Calculated properties

SrFe12O19 (P63/mmc) was studied in rVV10, where its mean atomic volume equals 10 A^3/atom. When SrFe12O19 (P63/mmc) is measured, the volume is 10.81 Å³/atom (293 K, diffraction).
Within vdW-DF-cx, Tl3AsS4 fangite is found to have an a of 8.826 Å, a lattice constant b of 10.704 Å and a c of 9.052 Å. Experimentally, Tl3AsS4 (Pnma) has a = 8.894, b = 10.855, c = 9.079 Å (diffraction, on the paper's own axes).
C15 LaIr2 was studied in PBE+D3, where its mean atomic volume equals 19 A^3/atom. When LaIr2 (Fd-3m) is measured, the volume is 18.92 Å³/atom (diffraction).
Within optB86b-vdW, YbAl2 (Fd-3m) is found to have an a of 7.821 Å. When it is measured, a = 7.884 Å (powder XRD).
spinel FeCr2O4 was studied in HSE06+D3 (remark: D3 may have made this false), where its mean atomic volume equals 10 A^3/atom. Measurements on it find a volume of 10.50 Å³/atom (diffraction).
Within LAK, monoclinic NiP2 is found to have a theoretical smallest direct gap of 0.79 eV. When it is measured, the optical gap is 0.73 eV (300 K, direct).
monoclinic Eu2W3O12 (C2/c) was studied in r2SCAN0, where its magnetization M equals 0.7 μ_B/atom.
Within LAK, perovskite KCoF3 (remark: the highest polar mode's) is found to have a zone-center transverse-optic mode frequency ω_TO of 453 1/cm.
Within BLYP, monoclinic TaNi3 (P2_1/m) is found to have a magnetization M of 0.0 μ_B/atom.
Within RPBE, pyrite-type PtSb2 is found to have an a of 6.597 Å. When it is measured, a = 6.44 Å.
orthorhombic BeSiN2 (Pna21) was studied in r2SCAN0, where its theoretical E_g equals 7.7 eV.
Within AM05, MnGeO3 (Pbca) is found to have a Mn spin moment of 4.01 μ_B. When MnGeO3 (Pbca) is measured, the ordered moment is 4.27 μB (orthopyroxene (enstatite type), for Mn, 4.2 K, first Mn sublattice, neutron diffraction).
orthorhombic Tb4GaSbS9 (Aea2) was studied in PBEsol, where its a equals 13.386 Å, its lattice constant b equals 13.654 Å and its c equals 13.960 Å. In experiments on it, a = 13.53, b = 13.85, c = 14.05 Å (293 K, diffraction, on the paper's own axes).
Within r2SCAN+D4, TlGaTe2 (I4/mcm) is found to have an a of 8.509 Å and a c of 6.850 Å. When TlGaTe2 (I4/mcm) is measured, a = 8.43, c = 6.858 Å (TlSe type, 298 K, X-ray powder diffraction).
Within r2SCAN+U, ilmenite CoTiO3 (remark: without LO-TO splitting) is found to have a highest phonon wavenumber at q = 0 (without LO–TO splitting) of 694 1/cm. In experiments on it, the highest zone-centre phonon is 693 cm⁻¹ (ilmenite, single crystal, 300 K, polarized Raman scattering).
NdPO4 (P21/c) was studied in LDA, where its bulk elastic modulus equals 137 GPa. In experiments on it, the bulk modulus is 127 GPa (polycrystal).
monoclinic Pb7O4(BO3)Br3 (C2/c) was studied in r2SCAN, corrected for spin-orbit coupling, where its enthalpy of formation equals -1.4 eV atom⁻¹.
lorandite (TlAsS2) was studied in BLYP (remark: it relaxed far from the starting structure), where its a equals 6.659 Å, its lattice constant b equals 12.176 Å, its c equals 15.396 Å and its β equals 110.10 deg.
orthorhombic Bi6Cu3S10I (Pnma) (on the r2SCAN structure) was studied in LC-ωPBE, where its theoretical E_g equals 5.6 eV.
orthorhombic SiS2 (Ibam) was studied in r2SCAN, where its a equals 5.802 Å, its lattice constant b equals 9.904 Å and its c equals 5.545 Å. Experimentally, it has a = 5.564 Å (structure determination, on the paper's own axes).
Within r2SCAN+D4, sanmartinite (ZnWO4) (remark: the highest polar mode's) is found to have a zone-center transverse-optic mode frequency ω_TO of 864 1/cm.
natisite-type Li2TiGeO5 was studied in HSE06+D3, where its mean atomic volume equals 10 A^3/atom.
Within PBE, monoclinic Tl2Hg3Se4 (C2/c) is found to have an a of 12.617 Å, a lattice constant b of 6.976 Å, a c of 14.153 Å and a β of 113.37 deg.
c-Si was studied in BLYP (remark: of the electrons alone, at long wavelengths), where its refraction index equals 3.55 and its birefringence magnitude equals 0.000. When it is measured, the refractive index is 3.42 (at 4000 nm).